First-principles data

VSiC2 in P63mc by PET-OMAD-S (machine-learned potential) → bulk modulus K 205 GPa
ordered Ta0.5Nb0.5P in P-6m2 by PET-OMAD-S (machine-learned potential) → min. optical phonon freq. at Γ (imag. as negative) 175.0 cm-1
SiO2 in P1, +1% biaxial strain in the (001) plane by LDA → calculated electronic band gap 6.81 eV [measured: unstrained SiO2 (phase not stated): band gap = 9.0 eV (indirect)]
baddeleyite-type TiO2 in P21/c by PET-OMat-S (machine-learned potential) → bulk modulus K 143 GPa [measured: bulk modulus = 290 GPa (powder, high-pressure X-ray diffraction)]